{"formula": "HfV5", "sg": "Cmmm", "xc": "GGA-PBEsol", "density of states within about 0.2 eV of the Fermi energy [states/eV per atom]": 1.692}
{"formula": "Co4PtNi", "sg": "P-6m2", "xc": "MS-B86bl", "density of states within about 0.2 eV of the Fermi energy [states/eV per atom]": 0.630, "spin polarisation of the electronic states near the Fermi level [%]": -51.99, "maximum local spin moment [Bohr magnetons]": 1.900}
{"formula": "CaInSn", "sg": "P6_3/mmc", "case": "under 1.5 GPa pressure", "xc": "PBEsol+D3(BJ)+SOC", "density of states within about 0.2 eV of the Fermi energy [states/eV per atom]": 0.351}
{"formula": "Al3NiRh", "sg": "P3m1", "xc": "rSCAN", "density of states within about 0.2 eV of the Fermi energy [states/eV per atom]": 0.377}
{"formula": "Ti2Nb3Ru5", "sg": "P4/mmm", "xc": "AM05", "density of states within about 0.2 eV of the Fermi energy [states/eV per atom]": 0.930}
{"formula": "AgCuCd4", "sg": "C2/m", "case": "on the lattice of AgCuZn4", "xc": "r2SCAN+SOC", "density of states within about 0.2 eV of the Fermi energy [states/eV per atom]": 0.183}
{"formula": "Nb4W2Mo3", "sg": "P-3m1", "xc": "mBEEF", "remark": "doubtful", "density of states within about 0.2 eV of the Fermi energy [states/eV per atom]": 0.553}
{"formula": "CuAl2", "sg": "I4/mmm", "experimental value": "CuAl2 (I4/mcm): shear modulus = 41.4 GPa (4.2 K, ultrasonic pulse-echo), Young's modulus = 103 GPa, Poisson's ratio = 0.34", "xc": "r²SCAN", "density of states within about 0.2 eV of the Fermi energy [states/eV per atom]": 0.331, "average Fermi velocity [10⁵ m/s]": 11.71, "polycrystalline shear modulus in the Voigt-Reuss-Hill approximation [GPa]": 29.30, "aggregate Young's modulus Y (VRH) [GPa]": 80.77, "Voigt-Reuss-Hill Poisson ratio ν_VRH": 0.378}
{"formula": "TaCo4Al5", "sg": "P4/mmm", "case": "(001)-plane biaxial strain: +0.5%", "xc": "r2SCAN+rVV10", "density of states within about 0.2 eV of the Fermi energy [states/eV per atom]": 0.414, "strain-induced change in total energy [meV/atom]": 0.698, "average in-plane normal stress (+ tensile, − compressive) [GPa]": 1.695}
{"formula": "In3AlN2P2", "sg": "Pmm2", "xc": "HSE03", "density of states within about 0.2 eV of the Fermi energy [states/eV per atom]": 0.046}
{"formula": "AuCuAgSn", "sg": "Ama2", "case": "using the AuCuNiSn cell parameters", "xc": "r²SCAN", "density of states within about 0.2 eV of the Fermi energy [states/eV per atom]": 0.240}
{"formula": "TiS2", "sg": "P6_3/mmc", "xc": "r2SCAN+rVV10", "density of states within about 0.2 eV of the Fermi energy [states/eV per atom]": 0.235}
{"formula": "AuCu2GaS4", "sg": "I-42m", "case": "(001)-plane biaxial strain: +1%", "xc": "GGA-PBEsol", "density of states within about 0.2 eV of the Fermi energy [states/eV per atom]": 0.631, "strain-induced change in total energy [meV/atom]": 0.739, "average in-plane normal stress (+ tensile, − compressive) [GPa]": 0.636}
{"formula": "Lu5CSe4", "sg": "I4", "case": "using the La5CSe4 cell parameters", "xc": "r²SCAN", "density of states within about 0.2 eV of the Fermi energy [states/eV per atom]": 0.617, "elastic constant C11 [GPa]": 18.51, "elastic constant C12 [GPa]": 0.90, "elastic constant C13 [GPa]": 1.72, "elastic constant C33 [GPa]": -11.35, "elastic constant C44 [GPa]": 20.60}
{"formula": "Ni3S4", "sg": "C2/m", "xc": "r²SCAN", "density of states within about 0.2 eV of the Fermi energy [states/eV per atom]": 0.582}
{"formula": "WTaSe4", "sg": "Cmm2", "xc": "MN12-L", "density of states within about 0.2 eV of the Fermi energy [states/eV per atom]": 0.452}